Simulation summary

cuprite Cu2O, biaxially strained by +1.2% in the (110) plane; DFT-r2SCAN; theoretical band gap 0.72 eV [measured: unstrained Cu2O (cubic, Pn-3m): band gap 2.17 eV (298 K)]
WLa2O6 (space group I-42m), biaxially strained by +2% in the (001) plane; DFT-PBEsol; energy relative to the unstrained cell 4.410 meV/atom; mean in-plane stress, positive in tension 2.265 GPa
PbSnSeTe (space group P4/mmm), -1.5% uniaxial strain along [100]; PET-MAD-S 1.6 (machine-learned potential); volume 31.3 Å³ per atom
Al5Ru3Mo3 (space group Cm); PET-OMat-S (machine-learned potential); formation energy -0.20 eV per atom
In2Cu2O5 (space group P63/mmc); MACE-MPA-0 (machine-learned potential); volume 13.2 Å³ per atom [measured: In2Cu2O5 (Pna21): volume 11.85 Å³/atom (diffraction)]
ordered Sc0.75In0.25N (space group P21/m); DFT-r2SCAN; shortest distance from In to its first shell of neighbours 2.312 Å; longest distance from In to its first shell of neighbours 2.339 Å
Sn2CGe (space group Cm); SevenNet-l3i5 (machine-learned potential); shear modulus (Hill average) 21.51 GPa; Young's modulus (Hill average) 58.64 GPa
WMgSr2O6 (space group I4/m), -3.6% (001) biaxial strain, out-of-plane dimension fixed; SevenNet-0 (machine-learned potential); energy relative to the unstrained cell 31.67 meV/atom; mean in-plane stress, positive in tension -11.95 GPa
Cs2Ge2Cl3Br3 (space group Cm); revPBE (remark: doubtful: it includes the strain energy of another functional's geometry); formation energy -1.31 eV per atom
NbTiN2 (space group P4/mmm), -2.4% (001) biaxial strain, out-of-plane dimension fixed; optB86b-vdW; density of states within about 0.2 eV of the Fermi level 0.444 states/eV per atom; mean Fermi velocity 7.886 10⁵ m/s; energy relative to the unstrained cell 30.94 meV/atom; mean in-plane stress, positive in tension -21.39 GPa
Cs2AgInF6 (space group Fm-3m), on the lattice of Cs2NaInF6; r²SCAN+rVV10; theoretical band gap 2.48 eV
Hf2CaBaO6 (space group P4/mmm), at the lattice parameters of BaSrHf2O6; DFT-PBEsol; mean distance to the nearest neighbour 2.219 Å; mean distance from the Ca site to its 12 nearest neighbours 2.877 Å